DFT (r2SCAN) gives ZrNbMoN5 (space group #14) a theoretical band gap of 1.4 eV. r2SCAN+U predicts that Cu2TcO3 (space group #193) has a theoretical band gap of 1.0 eV. hybrid DFT (HSE06) predicts that KGe2N3 (space group Cmc21) has a theoretical band gap of 3.2 eV. DFT (r2SCAN) predicts that LiLaO2 (space group #123) has a theoretical band gap of 1.4 eV. hybrid DFT (HSE06) predicts that Cs2Pt4Zn3 (space group #72) has a theoretical band gap of 0.0 eV. DFT (r2SCAN) gives Sr5VSb4 (space group #187) a theoretical band gap of 0.0 eV. HSE06+D3 predicts that HfSbSiSe6 (space group P-1) has a theoretical band gap of 1.4 eV. hybrid DFT (HSE06) gives CsRbSc6In6(NO2)2F40 (space group #6) a theoretical band gap of 5.0 eV. r2SCAN+U gives NaCoTaO4 (space group #12) a theoretical band gap of 1.2 eV. r2SCANh gives NaLiS (space group #129) a theoretical band gap of 4.5 eV. hybrid DFT (HSE06) gives TmScS3 (space group #62) (remark: 4f levels left out) a theoretical band gap of 2.7 eV. r2SCAN+rVV10 gives YC (space group #36) a theoretical band gap of 0.0 eV. DFT (r2SCAN) gives NaRuO(PO4) (space group #15) a theoretical band gap of 0.5 eV. DFT (r2SCAN) predicts that TaNbSi2N6 (space group #4) has a theoretical band gap of 1.8 eV. As measured, Sr3BiN (Pm-3m) has an optical gap of 0.89 eV (at an unstated temperature, by diffuse reflectance, on a powder). HSE06 with spin-orbit coupling predicts that Sr3BiN (space group #221) has a theoretical band gap of 0.6 eV. HSE06 with spin-orbit coupling predicts that Li3PbTe (space group #166) has a theoretical band gap of 0.1 eV. hybrid DFT (HSE06) predicts that K21Sm5Th3Sb16 (space group #146) (remark: 4f levels left out) has a theoretical band gap of 1.8 eV. r2SCAN+rVV10 gives Pt2ZrSe4 (space group #88) a theoretical band gap of 0.6 eV. DFT (r2SCAN) gives L21 Co2ZnGe a theoretical band gap of 0.0 eV. hybrid DFT (HSE06) gives Cu10W8O29 (space group Fmm2) a theoretical band gap of 1.0 eV. DFT (r2SCAN) gives Ba3YWAs5 (space group #189) a theoretical band gap of 0.3 eV. hybrid DFT (HSE06) gives LiCuTe (space group #216) a theoretical band gap of 2.2 eV. DFT (r2SCAN) gives TaGa2Ge2 (space group Pn-3m) a theoretical band gap of 0.0 eV. r2SCAN+U+rVV10 predicts that MnF6 (space group #2) has a theoretical band gap of 0.5 eV. DFT (r2SCAN) gives Sr2ZnO2(SeO4) (space group P21) a theoretical band gap of 2.5 eV. hybrid DFT (HSE06) gives Li2Cu5AsCl (space group #129) a theoretical band gap of 0.0 eV. DFT (r2SCAN) gives Li4InO2 (space group #12) a theoretical band gap of 0.0 eV. DFT (r2SCAN) predicts that GeSi2O6 (space group #5) has a theoretical band gap of 5.6 eV. hybrid DFT (HSE06) gives RbTlI2Br2 (space group #40) a theoretical band gap of 3.0 eV. DFT (r2SCAN) gives Ba4Os3O12 (space group #166) a theoretical band gap of 0.0 eV. hybrid DFT (HSE06) gives PtTiS2 (space group #156) a theoretical band gap of 0.3 eV. DFT-PBEsol predicts that NiAl3Ge3 (space group P-3m1) has a theoretical band gap of 0.0 eV.